{"compound": "In4SbAs3", "space_group": "Pmn2_1", "method": "HSE06", "calculated bandgap energy [eV]": 0.31}
{"compound": "Nb3SeS3", "space_group": "P6_3/m", "method": "r2SCAN+rVV10", "formation energy from the elements [eV/atom]": -1.21}
{"compound": "Cs2Rb2Ge2Ta2Si2O15", "space_group": "C2", "method": "r²SCAN", "volumetric mass density [g/cm^3]": 4.89, "crystal binding energy relative to isolated atoms [eV/atom]": 5.69}
{"compound": "Gd2Ti2O7 pyrochlore", "method": "r²SCAN", "magnetization M [μB/atom]": 0.00}
{"compound": "KSc3Zr2S6", "space_group": "P-3m1", "system": "(01-13)-oriented surface", "method": "r²SCAN", "surface energy γ [J/m²]": 0.59}
{"compound": "FeGa5", "space_group": "I4/mcm", "system": "(211)-oriented surface", "method": "r²SCAN", "E_vac − EF [eV]": 4.28}
{"compound": "CaZnO2", "space_group": "R-3m", "method": "HSEsol", "calculated bandgap energy [eV]": 3.86}
{"compound": "Sr23SiO24", "space_group": "Amm2", "method": "HSE06", "calculated bandgap energy [eV]": 2.78}
{"compound": "NaZr3N3H", "space_group": "Pm-3m", "method": "r²SCAN", "formation energy from the elements [eV/atom]": -0.97}
{"compound": "Na2ScSbTe4", "space_group": "P2/m", "system": "neutral Sb vacancy defect (Vac_Sb)", "method": "r2SCAN+rVV10", "change in total supercell magnetisation on introducing a vacancy [μ_B]": 0.00}
{"compound": "KIrO4", "space_group": "I4_1/a", "method": "r²SCAN", "bulk modulus K [GPa]": 25}
{"compound": "Na12Nb4O15(O2)", "space_group": "Cm", "system": "(021)-oriented surface", "method": "r²SCAN", "surface energy γ [J/m²]": 0.39}
{"compound": "As4Se3S3", "space_group": "Cm", "method": "r2SCAN+rVV10", "ionisation energy of a hydrogen-like donor [meV]": 2.1, "effective Bohr radius of a hydrogenic donor [Å]": 67.0, "total (electronic + ionic) dielectric constant ε0 for screening of a point charge": 59.4}
{"compound": "YC7", "space_group": "C2/m", "method": "r2SCAN+D4", "modulus of rigidity (G) [GPa]": 95, "Young modulus [GPa]": 236}
{"compound": "TiGe", "space_group": "Pnma", "system": "(211)-oriented surface", "method": "r²SCAN", "surface energy γ [J/m²]": 1.39}
{"compound": "MoTe2O7", "space_group": "Pmn21", "method": "r²SCAN", "electronic part of the relative permittivity at the r²SCAN level": 4.48}
{"compound": "α-EuB2O4", "system": "(102)-oriented surface", "method": "r²SCAN", "surface energy γ [J/m²]": 0.50}
{"compound": "Sc8CN3", "space_group": "R-3m", "method": "r²SCAN", "volumetric mass density [g/cm^3]": 3.50, "energy above the convex hull of competing phases [meV atom⁻¹]": 25, "crystal binding energy relative to isolated atoms [eV/atom]": 5.74, "electronic DOS g(EF) [per eV per atom]": 0.59}
{"compound": "La4Ge4O5N6", "space_group": "P213", "method": "PBEsol", "formation energy from the elements [eV/atom]": -1.63}
{"compound": "NaTi3Ru2IrAlBi", "space_group": "I-4m2", "method": "PBEsol", "energy above the convex hull of competing phases [meV atom⁻¹]": 81, "electronic DOS g(EF) [per eV per atom]": 0.48}
{"compound": "NaBiNiTeO6", "space_group": "Pc", "method": "HSE06", "formation energy from the elements [eV/atom]": -1.27}
{"compound": "Mg2WMoN4", "space_group": "P-6m2", "system": "H interstitial defect (H_i)", "method": "r²SCAN", "ΔV_rel(H_i) [Å^3]": 4.2, "net spin moment change of the simulation cell after inserting one hydrogen atom [μ_B]": 0.00}
{"compound": "Ba2PtH4", "space_group": "I4/mmm", "system": "neutral Ba vacancy defect (Vac_Ba)", "method": "r2SCAN+rVV10", "change in total supercell magnetisation on introducing a vacancy [μ_B]": 0.00}
{"compound": "LiBaSr2CuSc2O5Te2", "space_group": "I-4m2", "method": "G₀W₀@r2SCAN, before the exciton", "one-shot GW bandgap before subtracting the exciton binding energy [eV]": 3.30}
{"compound": "CuTaO3", "space_group": "R-3", "method": "HSE06", "calculated bandgap energy [eV]": 2.98, "experiment": "CuTaO3 (R-3c): band gap 2.23 eV (powder, diffuse reflectance)"}
{"compound": "Ga3Te2S", "space_group": "C2/m", "system": "(20-1)-oriented surface", "method": "r2SCAN+rVV10", "valence band maximum below the vacuum level [eV]": 5.22}
{"compound": "Mg4Zn4P12ON24", "space_group": "P-43m", "method": "r2SCAN+rVV10", "self-trapping energy EST for electrons [eV]": 0.77, "electron polaron level below the CBM [eV]": 1.79}
{"compound": "PbAlSbO6", "space_group": "P312", "method": "r2SCAN+rVV10", "volumetric mass density [g/cm^3]": 6.57, "energy above the convex hull of competing phases [meV atom⁻¹]": 264, "crystal binding energy relative to isolated atoms [eV/atom]": 4.64}
{"compound": "BaCo2Al9", "space_group": "P6/mmm", "system": "H interstitial defect (H_i)", "method": "r²SCAN", "binding energy Eb of one inserted H atom [eV]": -0.01, "ΔV_rel(H_i) [Å^3]": 2.2, "net spin moment change of the simulation cell after inserting one hydrogen atom [μ_B]": 0.00}
{"compound": "HfVO3", "space_group": "R-3", "method": "r2SCAN+U", "calculated smallest direct band-gap energy Eg,dir [eV]": 2.46}
{"compound": "BaLaCu4", "space_group": "P6/mmm", "system": "(20-23) surface", "method": "r²SCAN", "E_vac − EF [eV]": 2.78}
{"compound": "MoTc2Si", "space_group": "Fm-3m", "system": "H interstitial defect (H_i)", "method": "revTPSS", "remark": "in a cell of 16 atoms", "binding energy Eb of one inserted H atom [eV]": -1.15, "ΔV_rel(H_i) [Å^3]": 3.0}